Computed values

[SCAN] orthorhombic magnesium platinum palladium silicide (MgPtPdSi) (space group Pmmm): calculated band gap = 0.0 eV
[rev-vdW-DF2] orthorhombic Mo-Cu-Pt compound Mo4Cu3Pt (space group Fmm2): calculated band gap = 0.0 eV
[HISS] monoclinic TlIn2H3F6 (space group C2/m): calculated band gap = 3.5 eV
[HSE06] monoclinic tin lead chloride (SnPb3Cl8) (space group Cm): calculated band gap = 3.9 eV
[LDA] monoclinic AsSeCl (space group C2/m), at 4 GPa: calculated band gap = 0.8 eV
[PBEsol] RbInS2 (space group I-4m2): calculated band gap = 1.5 eV
[M06-SX] tetragonal Ba-Mg-In compound BaMgIn3 (space group I-4m2), +1% biaxial strain in the (001) plane: calculated band gap = 0.0 eV
[rev-vdW-DF2+SOC] full-Heusler MnCo2Ge, +1.6% uniaxial strain along [111], other dimensions held: calculated band gap = 0.0 eV; vs experiment: unstrained MnCo2Ge (L21 Heusler, Fm-3m): band gap = 0 eV (metallic, no gap)